According to LDA, LaHI2 [P63/mmc] has a me* of 1.07 m_e.
At the SevenNet-l3i5+D3(BJ) (machine-learned potential) level, tetragonal AuAlTiSe4 [I-4] shows a lowest zone-center optical phonon frequency (negative if imaginary) of 20.71 cm^-1.
According to optPBE-vdW, trigonal Hf2RhCu3Al2 [P3m1] (remark: doubtful: it includes the strain energy of another functional's geometry) has a formation enthalpy of -0.47 eV/atom.
At the BLYP level, Ru2Ir9Co [P4/mmm] shows a magnetization M of 0.06 μB per atom.
According to PBEsol, SrCu2SbF8 [P-1] has a magnetization M of 0.08 μB per atom.
At the PBEsol0 level, beta-indium monoselenide shows a calculated energy band gap of 1.66 eV. In the lab, it shows a band gap of 1.34 eV (as the energy of the lowest free exciton, at 17 K, by optical absorption, on a single crystal).
At the TASK level, NaNCO [R3m] (+2.4% biaxial strain in the (0001) plane, other dimensions held) shows a me* of 0.66 m_e.
According to PET-MAD-S 1.6+D3(BJ) (machine-learned potential), orthorhombic carbon diselenide [Pnma] has a cell volume per atom of 29.2 Å3/atom.